First-principles data

Crystal & Space group & Case & Functional & Remark & Result & experiment \\
\hline
AlCaAsO & P6₃mc & neutral Ar interstitial defect (Arᵢ), 32 atoms per supercell & LAK & - & calculated widest gap near the Fermi level 2.567 eV; calculated gap between filled and empty levels 2.567 eV & - \\
chalcopyrite GaAgS₂ & I4̄2d & Bi-for-Ag substitution (BiAg), 12.5% Bi doping & DFT-HSE06 & - & calculated widest gap near the Fermi level 1.326 eV; calculated gap between filled and empty levels 0.522 eV & undoped GaAgS2 (I-42d): band gap 2.7 eV (300 K, thermal gap) \\
Ag₂GeS₃ & Cm & C-for-S substitution (CS) (next to 2 Ag and 2 Ge), site fraction 1/18 & DFT-HSE06 & - & calculated widest gap near the Fermi level 1.086 eV; calculated gap between filled and empty levels 0.639 eV & undoped Ag2GeS3 (Cmc21): band gap 1.98 eV (optical absorption edge) \\
InScYN₃ & C2 & Pb-for-In substitution (PbIn) (site 1 of 2), site fraction 1/6 & DFT-PBEsol & - & calculated widest gap near the Fermi level 0.686 eV; calculated gap between filled and empty levels 0.000 eV & - \\
Ba3Sr3As4P2 & P-62m & - & BLYP & - & calculated widest gap near the Fermi level 0.413 eV; calculated gap between filled and empty levels 0.413 eV & - \\
Al₂GaP₃ & Pm & S-for-P substitution (SP) (site 4 of 6), site fraction 1/12 & r2SCAN+D3(BJ) & - & calculated widest gap near the Fermi level 1.701 eV; calculated gap between filled and empty levels 0.000 eV & - \\
Ga₅P₃Se₃ & Pm & Cl-for-Se substitution (ClSe) (3-fold site), site fraction 1/9 & DFT-HSE06 & - & calculated widest gap near the Fermi level 1.431 eV; calculated gap between filled and empty levels 0.000 eV & - \\
BiNa₂SbTe₄ & P2/m & Si-for-Sb substitution (SiSb), site fraction 1/4 & rMS-RPBEl & - & calculated widest gap near the Fermi level 0.370 eV; calculated gap between filled and empty levels 0.098 eV & - \\
Sn₂La₂O₇ & Fd3̄m & Ta-for-La substitution (TaLa), site fraction 1/8 & DD-RSH-CAM & doubtful: the moment doesn't fit the electron count, so bands are partly filled on this k-mesh & calculated widest gap near the Fermi level 3.607 eV; calculated gap between filled and empty levels 0.000 eV; net spin moment of the cell 1.5 μB; largest spin moment on one atom 0.467 μB & undoped Sn2La2O7 (pyrochlore, Fd-3m): band gap 4.5 eV \\
GeSiO₄ & P4̄2₁m & - & DFT-PBEsol & - & calculated widest gap near the Fermi level 2.829 eV; calculated gap between filled and empty levels 2.829 eV & - \\
moissanite-6H (SiC) & - & - & DFT-HSE06 & - & calculated widest gap near the Fermi level 3.004 eV; calculated gap between filled and empty levels 3.004 eV & band gap 3.02 eV (6-layer polytype, an indirect gap, less the exciton's binding energy, at 4.2 K, by photoluminescence) \\
TiZr₂SiO₈ & Cmm2 & - & HSEsol & - & calculated widest gap near the Fermi level 3.850 eV; calculated gap between filled and empty levels 3.850 eV & - \\